Computed values

BaAlSiH in P3m1, trigonal | PBEsol | hole conductivity effective mass (directional harmonic mean): 2.814 m_e | modulus of rigidity (Hill average): 41.44 GPa | E_Hill: 98.79 GPa | elastic tensor component C11: 136.7 GPa | elastic tensor component C12: 33.39 GPa
zinc blende cadmium telluride in F4̄3m, cubic, (001) plane strained biaxially by +1.5%, remaining dimensions unchanged | PW91 | hole conductivity effective mass (directional harmonic mean): 0.134 m_e; vs experimental value: unstrained CdTe (zincblende, F-43m): hole mass = 0.66 m_e (77 K)
ZrTi₃Ni₄Sn₄ in P4̄3m, cubic | PBEsol | hole conductivity effective mass (directional harmonic mean): 0.852 m_e | modulus of rigidity (Hill average): 74.45 GPa | E_Hill: 188.9 GPa | highest phonon frequency at q = 0 for the cell used in the calculation: 263.4 cm-1 | TiNiSn–ZrNiSn mixing energy (F4̄3m endmembers as reference): 14.07 meV atom⁻¹ | Poisson's ratio ν_H in the Hill approximation: 0.269; vs experimental value: Ti0.75Zr0.25NiSn (alloy, half-Heusler, F-43m): shear modulus = 70.2 GPa (isotropic polycrystal, printed as c44, RUS), Young's modulus = 178.2 GPa (polycrystal, hot-pressed, RUS), Poisson's ratio = 0.268 (polycrystal, RUS)
AlBNAs in R3m, rhombohedral | SCAN | hole conductivity effective mass (directional harmonic mean): 0.303 m_e
CuPt-ordered In₀.₅Ga₀.₅P in R3m, rhombohedral | LDA | hole conductivity effective mass (directional harmonic mean): 0.147 m_e
cubic perovskite potassium magnesium fluoride | LDA (remark: doubtful) | hole conductivity effective mass (directional harmonic mean): 2.335 m_e
2H-zinc sulfide | SCAN | hole conductivity effective mass (directional harmonic mean): 0.473 m_e; vs experimental value: hole mass = 0.49 m_e (in the basal plane, top)
CuPt-ordered Ga₀.₅Al₀.₅As | PBEsol | hole conductivity effective mass (directional harmonic mean): 0.174 m_e | modulus of rigidity (Hill average): 41.23 GPa | E_Hill: 103.5 GPa | Poisson's ratio ν_H in the Hill approximation: 0.256 | hardness (Vickers, empirical estimate): 6.226 GPa
B₂AsSb in R3m, rhombohedral, -1.5% [0001] uniaxial strain | r²SCAN | hole conductivity effective mass (directional harmonic mean): 0.208 m_e | E(ε) − E(0): 3.315 meV atom⁻¹ | longitudinal stress in uniaxial tension (+) or compression (−): -4.424 GPa
LuScInN₃ in I4mm, tetragonal | LDA (VWN) | hole conductivity effective mass (directional harmonic mean): 0.324 m_e
rock-salt BaS in Fm-3m, +0.5% biaxial strain in the (001) plane | PBE+D3(BJ)+SOC | hole conductivity effective mass (directional harmonic mean): 0.565 m_e
Zr2N2S in P-3m1, +2% biaxial strain in the (0001) plane, other dimensions held | PBE | hole conductivity effective mass (directional harmonic mean): 0.439 m_e | E(ε) − E(0): 13.91 meV atom⁻¹ | mean in-plane stress (negative in compression): 7.217 GPa